Pt3 Si3 Ti2 Zr1 (P3m1), -2% biaxial strain in the (0001) plane by DFT (PBEsol) => calculated smallest direct gap 1.375 eV
Np2Te5 (P42/nmc), +1% uniaxial strain along [110] by DFT (PBEsol) (remark: doubtful: the k-mesh, or the interpolation on it, may be too coarse) => magnetic moment per atom 0.92 μ_B/atom
Pb4 Ti7 (R-3m), on the lattice of Ti7Sn4 by DFT (PBEsol) => DOS within ~0.4 eV of EF 0.994 states/eV per atom
Br1 Ca1 Cs1 O6 Sr1 (R3) by HSE06 hybrid DFT => me* 0.78 m_0
LaSbO4 (lanthanum orthoantimonate) (I4_1/a) by DFT (PBEsol) => formation energy per atom -2.36 eV atom⁻¹
Co1 Ge1 Hf1 (Pnma), -2.4% biaxial strain in the (001) plane by PBEsol+DMFT => long-time d-shell moment in the paramagnet (maximum over sites) 0.206 μ_B, highest instantaneous on-site magnetic moment of the d electrons 1.421 μ_B, quasiparticle mass renormalisation 1.268
Cd2 S3 Sn1 (C2/c) by r2SCAN meta-GGA => formation energy per atom -0.63 eV atom⁻¹
C7H5IO2 (P2_1) by PET-OMat-S+D3(BJ) (machine-learned potential) (remark: without LO-TO splitting) => maximum zone-center phonon frequency (no LO-TO splitting) 3112 1/cm
Cd1 Pd2 Pt1 (P4/mmm) by LDA+SOC => DOS within ~0.2 eV of EF 0.969 states/eV per atom, mean Fermi velocity ⟨vF⟩ 3.467 10⁵ m/s
Ba2 Hg1 N1 Pt1 (P4/mmm) by HSE06 hybrid DFT => DOS within ~0.2 eV of EF 0.566 states/eV per atom, G_Hill 24.27 GPa, modulus of elasticity (Hill average) 63.73 GPa, elastic stiffness constant C11 80.17 GPa, elastic stiffness constant C12 23.20 GPa, elastic stiffness constant C13 34.41 GPa
tetragonal tungsten monoboride by HISS => mean atomic volume 10.2 A^3/atom; vs experiment: volume 10.27 Å³/atom (diffraction)
HgPbSSe (P2/m), at 3 GPa by DFT (PBEsol) => mean atomic volume 23.2 A^3/atom
Fe1 Si2 Ti2 (Immm) by PET-OMat-S (machine-learned potential) (remark: without LO-TO splitting) => maximum zone-center phonon frequency (no LO-TO splitting) 475 1/cm
Ga1 Hg2 Pt2 (Immm) by vdW-DF2 => DOS within ~0.2 eV of EF 0.351 states/eV per atom
Al2 K2 S1 Se3 (Pm), on the lattice of Rb2Al2Se3S by mBEEF => onset energy of strong light absorption (abs. coeff. 10/μm) 4.467 eV, optical reflectivity at a wavelength of 589 nm 10.50 %, 589 nm refractive index 1.959, extinction coefficient at 589 nm 0.000, 193 nm refractive index 2.575, extinction coefficient at 193 nm 1.338
Mo1 S4 Se2 W2 (P-3m1) by HSE06 hybrid DFT => calculated electronic band gap 0.00 eV
Zn3N2 (zinc nitride) (C2/m) by DFT-LDA => DOS within ~0.4 eV of EF 0.034 states/eV per atom
C2H4N2Te2 (P2_1/c) by HSE06+D3(BJ) => calculated electronic band gap 1.66 eV
Cu2 Ga2 La1 (P4/nmm) by r2SCAN meta-GGA => mean atomic volume 18.3 A^3/atom
C4H5NO4S (P-1) by rVV10 => mean atomic volume 9.9 A^3/atom; vs experiment: volume 10.29 Å³/atom (150 K, diffraction)
C32H16O6 (P2_1/c) by HSE06+D3(BJ) (remark: doubtful: the cell isn't fully relaxed) => calculated smallest direct gap 1.566 eV
Mg2 Pb1 Se2 Te1 (Cmc2_1), on the lattice of Mg2CdSe2Te by r2SCAN meta-GGA => harmonic mean of the directional hole effective masses 0.801 m_0
As1 Cd1 P1 (I2_12_12_1) by DFT (PBEsol) => formation energy per atom -0.05 eV atom⁻¹
Al1 As1 Ga1 P1 (P3m1), -1.5% biaxial strain in the (0001) plane by PBEsol+D3(BJ) => mean atomic volume 20.7 A^3/atom